Calculated properties

EAM (force field) run on FeCo4Ni4 (space group I4/mmm) finished: volume per atom = 11.1 A^3/atom
MEAM (force field) run on MnFe6Ni7 (space group P4/mmm) finished: volume per atom = 11.5 A^3/atom
GFN1-xTB (tight binding) run on W3Se3S2Te (space group Cm) (remark: doubtful: it relaxed to a cell whose proportions differ from the given one's by over 8%) finished: volume per atom = 18.0 A^3/atom
HSE run on ScSiNO2 (space group Imma) finished: volume per atom = 8.8 A^3/atom
r²SCAN run on Bi2WO6 (bismuth tungstate) (space group C2/m), -1.5% uniaxial deformation along [010] finished: volume per atom = 13.8 A^3/atom [experiment: unstrained Bi2WO6 (C2/m): volume 14.40 Å³/atom (diffraction)]
DFT-LDA run on ZrMn6GaPb5 (space group P-6m2) (remark: not the ground state) finished: volume per atom = 16.8 A^3/atom
SCAN+rVV10 run on ordered Ba0.8Ca0.2O (space group I4/m) finished: volume per atom = 19.5 A^3/atom
PET-OMat-S (machine-learned potential) run on Li2Ba2SbBi (space group P-6m2) finished: volume per atom = 33.2 A^3/atom
GGA-PBEsol run on NaZn2AlSe4 (space group I-42m) finished: volume per atom = 24.3 A^3/atom
r²SCAN run on LaNi3PtAl6 (space group Amm2) finished: volume per atom = 15.5 A^3/atom
r²SCAN run on KCaNb2O6 (space group Cmmm) finished: volume per atom = 12.7 A^3/atom
GGA-PBEsol run on K2CaMn2Te4 (space group Cm) finished: volume per atom = 31.4 A^3/atom
PET-OMat-S (machine-learned potential) run on Co4RhNiAl6 (space group Imm2), +0.5% uniaxial deformation along [001] finished: volume per atom = 12.1 A^3/atom
r2SCAN+D3(BJ)-ATM run on C22H14N2 (space group P2_1/c), P = 4.5 GPa finished: volume per atom = 7.7 A^3/atom [experiment: C22H14N2 (P21/c) at ambient pressure: volume 9.59 Å³/atom (293 K, diffraction)]
PET-MAD-S 1.6 (machine-learned potential) run on AsTlF6 (space group R-3) finished: volume per atom = 15.0 A^3/atom
DFT-LDA run on CdNi2Br6 (space group P-31m) finished: volume per atom = 23.2 A^3/atom
PET-OMat-S (machine-learned potential) run on SrLu2HfO6 (space group R-3), (0001) biaxial strain, ε = -1% finished: volume per atom = 14.9 A^3/atom
MACE-MPA-0 (machine-learned potential) run on Hf4AlC2As (space group P-6m2) finished: volume per atom = 16.2 A^3/atom
MS1 run on Zr2Nb2FeCo (space group P4212) finished: volume per atom = 16.6 A^3/atom
vdW-DF-C09 run on KAgCl3 (space group R-3c), R3c before relaxation finished: volume per atom = 25.2 A^3/atom
GGA-PBEsol run on Mo2WAl (space group P4/mmm) finished: volume per atom = 15.3 A^3/atom
LAK run on Au2InBi (space group P4/mmm) finished: volume per atom = 27.4 A^3/atom
rigid-ion Morse (force field) run on Gd2Ti2O7 (gadolinium titanate) (space group C2/m) finished: volume per atom = 15.4 A^3/atom
GGA-PBEsol run on MgVF6 (space group R-3) finished: volume per atom = 13.3 A^3/atom
GGA-PBEsol run on InB3N2P2 (space group Pm) finished: volume per atom = 14.7 A^3/atom
GGA-PBEsol run on BeHgZn3Se5 (space group C2), Imm2 order with 40% unlike pairs (remark: doubtful: it relaxed to a cell whose proportions differ from the given one's by over 8%) finished: volume per atom = 22.4 A^3/atom
r²SCAN run on Hf2WAl2Ga (space group C2/m) finished: volume per atom = 17.2 A^3/atom
GGA-PBEsol run on NbMoSi (space group Pnma), P = 10 GPa finished: volume per atom = 14.6 A^3/atom
vdW-DF2 run on LaFe3Ge2 (space group P6_3/mmc), in the ferromagnetic phase finished: volume per atom = 18.2 A^3/atom
r²SCAN run on KCaSbBr2Cl4 (space group C2) finished: volume per atom = 33.5 A^3/atom
r2SCAN+D3(BJ) run on C20H14S2 (space group P21/c), at 4 GPa finished: volume per atom = 8.2 A^3/atom [experiment: C20H14S2 (P21/c) at ambient pressure: volume 10.11 Å³/atom (93 K, diffraction)]
PET-OMat-S (machine-learned potential) run on NbCo2Ag (space group Fm-3m) finished: volume per atom = 13.8 A^3/atom